Calculated properties

rhombohedral Hf3Cr2C2N3 (R3m, no. 160) by MACE-MPA-0 (machine-learned potential) => formation energy -1.01 eV/atom
rhombohedral BiPTe3 (R3m, no. 160) by r2SCAN+D3(BJ) => formation energy 0.01 eV/atom
FeCu7 (Fm-3m) by HSE06 hybrid DFT (remark: not the ground state) => magnetic moment per atom 0.42 μ_B/atom
monoclinic Ba2BiTaO6, under uniaxial strain of -1.5% in the [010] direction by HSE06 hybrid DFT => maximum first-shell Ta–neighbour separation r_max 1.998 Å, mean lateral strain ε_lat 0.431 %
orthorhombic NbV2P (Cmcm, no. 63) by MS1 => DOS near EF (about ±0.2 eV) 0.527 states/eV per atom
cubic NbNi2Si (Fm-3m, no. 225) by DFT (PBEsol) => DOS near EF (about ±0.2 eV) 0.514 states/eV per atom, mean Fermi speed 4.606 10⁵ m/s, elastic modulus C11 223.3 GPa, elastic modulus C12 224.5 GPa, elastic modulus C44 27.98 GPa
rhombohedral CsO3Cl (R3m, no. 160) by DFT (PBEsol) => cell length a 6.344 Å, lattice constant c 8.301 Å, crystallographic density Dx 3.726 g/cm3, average nearest-neighbor distance 1.843 Å [lab value: a = 6.424, c = 8.254 Å (298 K, X-ray diffraction), density 3.57 g/cm³ (hexagonal, 298 K)]
MgSc2Rh (P4/mmm), on the lattice of MgSc2Co by HSEsol => calculated Eg 0.00 eV
triclinic C12H16NiO2S8 (P-1, no. 2) by rVV10 (remark: doubtful) => reciprocal of the direction-averaged inverse hole effective mass 1.748 m_0
tetragonal In2SiSTe2 (I4mm, no. 107) by OFR2 (remark: doubtful) => DOS near EF (about ±0.2 eV) 0.483 states/eV per atom
orthorhombic NOCl (nitrogen oxychloride) (Pnma, no. 62) by PBEsol+D3(BJ) (remark: doubtful: it includes the strain energy of another functional's geometry) => formation energy -0.14 eV/atom
monoclinic La4Ge2SSe (P2/m, no. 10) by rMS-RPBEl => DOS near EF (about ±0.4 eV) 0.441 states/eV per atom
CdMoN2 (P63mc) by vdW-DF3-opt1 => cell volume per atom 11.9 Å³ per atom
In2GaAlN4 (Amm2), +1% uniaxial strain along [100] by PET-OMat-S+D3(BJ) (machine-learned potential) => strain energy per atom 0.849 meV/atom, longitudinal stress in uniaxial tension (+) or compression (−) 2.056 GPa
tetragonal RbKBrI (P4/mmm, no. 123), (110) plane strained biaxially by +1.6%, remaining dimensions unchanged by PBE0@PBE => calculated Eg 5.81 eV
tetragonal SnNi3 (I4/mmm, no. 139) by HSE06 hybrid DFT => DOS near EF (about ±0.2 eV) 0.455 states/eV per atom
ZrW2NbC4 (C2/m), +2.4% biaxial strain in the (001) plane by r2SCAN meta-GGA => cell length a 10.68 Å, lattice constant b 3.225 Å, lattice constant c 5.450 Å, crystallographic density Dx 10.76 g/cm3, average nearest-neighbor distance 2.194 Å, d_min(Nb–first shell) 2.262 Å
rhombohedral BaNbAs2 (R-3m, no. 166) by optB88-vdW => DOS near EF (about ±0.2 eV) 0.702 states/eV per atom, mean Fermi speed 3.234 10⁵ m/s
hexagonal NaPuCO5 (P63/mmc, no. 194), biaxial ε∥ = +1.2%, (11-20) plane by PET-OMat-S (machine-learned potential) => cell volume per atom 13.9 Å³ per atom
monoclinic C12H14N2O2Te4 (P21/c, no. 14) by DSH+SOC => calculated Eg 1.95 eV
C15 uranium dialuminide by r2SCAN meta-GGA (remark: doubtful) => cell volume per atom 19.0 Å³ per atom
monoclinic MoCo2PtSi5 (Cm, no. 8) by HSE06 hybrid DFT (remark: doubtful) => calculated direct band gap 0.672 eV
orthorhombic TiVO4 (P212121, no. 19) by SevenNet-0 (machine-learned potential) => cell volume per atom 11.0 Å³ per atom
Zr4InBi (Cmmm) by revTPSS (remark: doubtful: it includes the strain energy of another functional's geometry) => formation energy -0.33 eV/atom
orthorhombic Ba3Fe2O5 (Immm, no. 71) by DFT (PBEsol) => DOS near EF (about ±0.2 eV) 0.533 states/eV per atom, spin polarisation in the vicinity of the Fermi level -70.17 %, largest local spin magnetic moment μ_spin 2.483 μ_B
rhombohedral CsCuF6 (R-3, no. 148) by HSE06 hybrid DFT => formation energy -1.36 eV/atom
rhombohedral YAl3N4 (R3m, no. 160) by HSE06 hybrid DFT => calculated Eg 3.75 eV
tetragonal Ba2SnPbO6 (P4/mmm, no. 123) by SOGGA (remark: doubtful: it includes the strain energy of another functional's geometry) => formation energy -2.03 eV/atom
Mg2Sn2S3Se (R-3m) by MS0 => cell volume per atom 21.7 Å³ per atom
orthorhombic CBrN (Imm2, no. 44) by rVV10 => cell volume per atom 23.2 Å³ per atom
BeMg3S2Se2 (R3m) by HSE06 hybrid DFT => calculated direct band gap 3.778 eV
KTlMnSnI6 (R3) by DFT (PBEsol) => electron band mass 0.65 m_0